DFT (r2SCAN) run on Co₄Ti₃As₄ (Pm) finished: mean atomic volume = 14.3 Å³/atom
r2SCAN+rVV10 run on S (P3₁21) finished: mean atomic volume = 24.8 Å³/atom; vs experimental value: S (Fddd): volume = 25.52 Å³/atom (diffraction)
r2SCAN+rVV10 run on RbNI (P21/c) finished: mean atomic volume = 45.0 Å³/atom
DFT (r2SCAN) run on Mn5Ga3Ge2 (Cmcm) finished: mean atomic volume = 15.3 Å³/atom